Simulation summary

PBE gives a N_O center in La2YAlO6 (R-3) (16.7% N substitution) a unit cell dimension a of 5.859 Å, a unit-cell parameter c of 13.87 Å, an average distance from the dopant site to its nearest neighbor of 2.029 Å and a relative variation of the volume per atom of 1.821 %.

PBE gives an I_S center in ordered LaSe0.75S0.25 (Pm-3m) (1/4 substitution) a ΔE_sub of 1.96 eV.

PBE+D3(BJ) predicts that a (11-20) slab of ordered Mg0.5Zn0.5O (R-3m) (t_film = 9.1 Å) has an E_vac − E_VBM of 4.86 eV.

PBE gives a (110) slab of MoNiSi (F-43m) (t_film = 7.9 Å) a magnetic moment of 0.21 Bohr magnetons per atom.

PBE gives Fe2Co3 (I4/mmm) a density of states within about 0.2 eV of the Fermi energy of 0.690 states/eV per atom, a spin polarisation of the electronic states near the Fermi level of -58.55 % and a highest spin moment of any atom of 2.721 Bohr magnetons.

MACE-MPA-0 (machine-learned potential) predicts that InAlBAs3 (P3m1) has a lowest optical-branch frequency at the BZ center (negative for an imaginary mode) of 46.86 cm^-1.

WC predicts that SnPbSi2 (P3m1) has a cell volume per atom of 28.7 Å³/atom.

r2SCAN predicts that Hf4CN3 (Pm-3m) has a unit cell dimension a of 4.541 Å.

PBEsol predicts that Y2PCl3 (P4/mmm) has a unit cell dimension a of 5.471 Å and a unit-cell parameter c of 5.230 Å.

PBE predicts that TaNb2V3N6 (P-6m2) has a density of states within about 0.4 eV of the Fermi energy of 0.194 states/eV per atom.

PET-MAD-S 1.6 (machine-learned potential) gives the (11-20) surface of Hg2SSe (P3m1) (8.5 Å film) a specific surface energy of 0.17 J m⁻².

PBEsol predicts that a Ta_Ti center in antiperovskite Ti3InC (16.7% Ta substitution) has a density of states within about 0.4 eV of the Fermi energy of 0.751 states/eV per atom.

TASK predicts that CaHfO2F2 (R3m) has a theoretical largest energy gap near the Fermi level of 5.939 eV and a theoretical energy separation between the highest filled and lowest empty states of 5.939 eV.

LDA predicts that Co (Fm-3m) has a density of states within about 0.2 eV of the Fermi energy of 1.231 states/eV per atom, an average Fermi velocity of 3.522 10⁵ m/s, a spin polarisation of the electronic states near the Fermi level of -72.09 % and a highest spin moment of any atom of 1.621 Bohr magnetons. Experiment gives Co (cubic close-packed (fcc), nanocrystalline, Fm-3m) an ordered moment of 1.8 μB (film, 21.6 nm, for Co, 300 K, SQUID magnetometry).

r2SCAN+D4 gives Sb2S3 (R-3m) a theoretical largest energy gap near the Fermi level of 0.588 eV and a theoretical energy separation between the highest filled and lowest empty states of 0.588 eV. When Sb2S3 (Pnma) is measured, the band gap is 1.62 eV.

optB88-vdW gives a (100) slab of FeB-type HfSi (t_film = 3.5 Å) a WF of 3.40 eV.

MACE-MPA-0 (machine-learned potential) predicts that the (0001) surface of MoPb2 (P6422) (7.6 Å film) has a specific surface energy of -0.01 J m⁻².

PBEsol gives a (100) slab of ordered CdS0.8Se0.2 (Imm2) (t_film = 4.2 Å) an E_vac − E_VBM of 5.89 eV.

GLLB-SC gives a free-standing 2D crystal of WSeTe (P-3m1) (3 layers thick) a hole conductivity effective mass (directional harmonic mean) of 0.800 m₀.

HSEsol gives a (001) slab of PbF2 (P212121) (t_film = 4.0 Å) a theoretical energy gap of 6.16 eV. Experimentally, bulk PbF2 (phase not stated) has a band gap of 5.8 eV (300 K).

BLYP+D3(BJ) predicts that an As_P center in BP (I-4m2) ((001)-oriented, in-plane biaxial strain of +1.6%, 1 of 16 sites doped) (remark: doubtful: it includes the strain energy of another functional's geometry) has a ΔE_sub of 0.88 eV.

MACE-MPA-0+D3(BJ) (machine-learned potential) gives HfSn2Se6 (C2/m) an incompressibility of 27 GPa.

LDA gives Nb substituting for W in a sheet of WSe2 (6.25% Nb) a distance between the outermost atomic planes of 3.354 Å, an average distance from the dopant site to its 6 nearest neighbors of 2.547 Å and a per-atom area change ΔA/A_0 of 0.406 %.

PBEsol predicts that a (010) slab of HfZrTiN3 (Imm2) (t_film = 6.7 Å) has a specific surface energy of 1.58 J m⁻².